First-principles data

ReSnS2Se2 (P3m1), at 1.5 GPa / rVV10 / near-Fermi-level density of states (DOS, window half-width ≈ 0.2 eV) 0.477 states/eV per atom
alpha-cristobalite SiO₂ (P4₁2₁2, #92), under uniaxial strain of +2.4% in the [100] direction / DFT-PBEsol / orientationally averaged electronic relative permittivity εr,∞ 2.217 / isotropically averaged refractive index n(λ → ∞) 1.489 [experiment: unstrained SiO2 (P43212): electronic permittivity = 2.202 (along c); unstrained SiO2 (α-cristobalite, P41212): refractive index = 1.48 (at 589 nm, single value listed)]
MoVSe4 (P-6m2), -2.25% biaxial strain in the (0001) plane, other dimensions held / rev-vdW-DF2 / average nearest-neighbor distance 2.497 Å / shortest Se nearest-neighbour distance 2.469 Å / longest Se–X distance (X = first-shell neighbor) 2.525 Å
MgCdCu₂O₄ (Pm, #6), shear strain of +1.2% between the [010] and [100] directions / DFT-PBEsol (remark: doubtful: the cell may not be fully relaxed) / strain energy per atom 0.069 meV/atom
Zn2GeSiN4 (P21) / DFT-PBE / average electron effective mass 0.27 m_e
Be2GaN2Cl (P-6m2) / mBJ (remark: doubtful) / hole conductivity effective mass (directional harmonic mean) 0.830 m_e
InGaS₃ (R3c, #161) / mBJ / calculated bandgap energy 1.4 eV [experiment: InGaS3 (P61): band gap = 2.73 eV (imaging spectroscopic ellipsometry)]
InGaPAs (Pmm2, #25), under uniaxial strain of +2.4% in the [010] direction / DFT-PBE / cell volume per atom 25 Å³/atom